La1 Sb1 (P6_3/mmc, hexagonal), NM calculation / r2SCAN meta-GGA / average volume per atom: 35.3 Å^3/atom [observed: La1 Sb1 (Fm-3m): volume 34.35 Å³/atom (diffraction)]
ordered RbI0.75Br0.25 (Pm-3m, cubic) / r2SCAN+rVV10 / E_form: -1.77 eV atom⁻¹
Ra2AgO3 (C2/m) / r2SCAN meta-GGA / average volume per atom: 19.7 Å^3/atom
Ag5 O6 Pb2 (P3, trigonal) / r2SCAN meta-GGA / net magnetization: 0.08 Bohr magnetons per atom
La1 O7 Rb1 Ta2 (P312, trigonal), NM calculation / HSE06 hybrid DFT / calculated direct gap Eg^dir: 6.09 eV / mass per unit volume: 4.50 g/cm^3
CsTlPbBr6 (F-43m) / r2SCAN meta-GGA / mass per unit volume: 5.31 g/cm^3 / decomposition energy (negative if stable): 86 meV atom⁻¹ / energy of cohesion: 2.54 eV atom⁻¹
Ag1 In1 S2 (P3m1, trigonal) / r2SCAN+rVV10 / net magnetization: 0.00 Bohr magnetons per atom
O9 Ti7 (C2/m, monoclinic) / r2SCAN+U / average volume per atom: 10.9 Å^3/atom
PdBr2 (C2/c) / G0W0 with spin-orbit coupling / calculated electronic band gap: 2.06 eV
Li1 Na2 P1 S4 (I-42m, tetragonal) / HSE06 hybrid DFT / calculated direct gap Eg^dir: 3.48 eV / mass per unit volume: 2.20 g/cm^3 / decomposition energy (negative if stable): 24 meV atom⁻¹
S1 Se1 Zr1 (P3m1, trigonal) / r2SCAN+D4 / E_form: -1.69 eV atom⁻¹
Al1 Cr1 O3 (C2/m, monoclinic) / r2SCAN+U / maximum on-site magnetic moment: 2.42 μB / Js: 0.00 T / energy of the lowest non-ferromagnetic order relative to the ferromagnetic state: -4 meV per magnetic atom
B3 Ca4 Li1 N6 (Im-3m, cubic) / GGA-PBE / E_form: -1.15 eV atom⁻¹
Be1 Si1 Zr1 (P6_3/mmc, hexagonal) / GGA-PBE / bulk modulus: 140 GPa
SeI2O6 (C2/c) / diffusion Monte Carlo on cohesion (with LDA's fixed nodes, against r2SCAN+rVV10) / DMC correction to the cohesive energy: -0.25 eV atom⁻¹
Mn7 O8 (I-4, tetragonal) / r2SCAN+U / mass per unit volume: 4.36 g/cm^3 / decomposition energy (negative if stable): 184 meV atom⁻¹
Gd3InN (Pm-3m) / GGA-PBE / average volume per atom: 23.3 Å^3/atom [observed: volume 23.00 Å³/atom (diffraction)]
Al1 Co6 Lu6 Ni16 (R-3m, rhombohedral) / r2SCAN meta-GGA / E_form: -0.32 eV atom⁻¹
NaFeF4 (C2) / r2SCAN+rVV10 / mass per unit volume: 3.59 g/cm^3 / decomposition energy (negative if stable): 46 meV atom⁻¹ / energy of cohesion: 4.35 eV atom⁻¹ [observed: NaFeF4 (NaNbO2F2 type, P21/c): density 3.28 g/cm³ (single crystal, measured density)]
inverse trirutile Cr2WO6 / r2SCAN+rVV10 / mass per unit volume: 6.90 g/cm^3 / decomposition energy (negative if stable): -24 meV atom⁻¹ / energy of cohesion: 6.11 eV atom⁻¹ [observed: density 6680 kg/m³]
Cr2 Li1 O4 (P2/m, monoclinic) / r2SCAN meta-GGA / calculated electronic band gap: 0.00 eV
K1 S3 Ta1 (P2_1/m, monoclinic) / HSE06 hybrid DFT / calculated direct gap Eg^dir: 1.47 eV
B6 O1 (R-3m, rhombohedral) / AFQMC on the volume (against r2SCAN) / AFQMC volume correction: -0.1 %
Ac1 Li6 Sb3 (R-3m, rhombohedral) / HSE06 hybrid DFT / calculated direct gap Eg^dir: 1.26 eV